DFT results

| crystal | space group | system | functional | computed energy gap [eV] | experimental value |
|---|---|---|---|---|---|
| chalcopyrite cadmium germanium arsenide(110) surface | I4̄2d, #122 | 8.4 Å film | HSE06+D3(BJ) | 1.1 | bulk CdGeAs2 (I-42d): band gap 0.57 eV |
| trigonal In₃GaTeSe₃ | P3m1, #156 | - | revPBE+D3(BJ) | 0.5 | - |
| trigonal ordered In₀.₅Ga₀.₅Se | P3̄m1, #164 | 2D form, 4 layers | HSE06@PBE | 1.3 | - |
| monoclinic Cd₂ZnCl₆ | C2/m, #12 | - | HSE06@PBE | 4.9 | - |
| corundum (alumina) | - | (0001)-oriented surface, 6.6 Å film | DFT (PBE) | 4.9 | bulk Al2O3 (α (sapphire), R-3c): band gap 8.8 eV |
| monoclinic LaYSc₂O₆(010) surface | Cm, #8 | 6.8 Å film | DFT-LDA | 2.7 | - |
| rhombohedral lanthanum scandate | R3̄c, #167 | - | HSE06 hybrid DFT | 5.8 | LaScO3 (Pnma): band gap 6.0 eV (onset of optical conductivity) |
| rhombohedral MnVO₃ | R3c, #161 | - | DFT-LDA | 0.0 | - |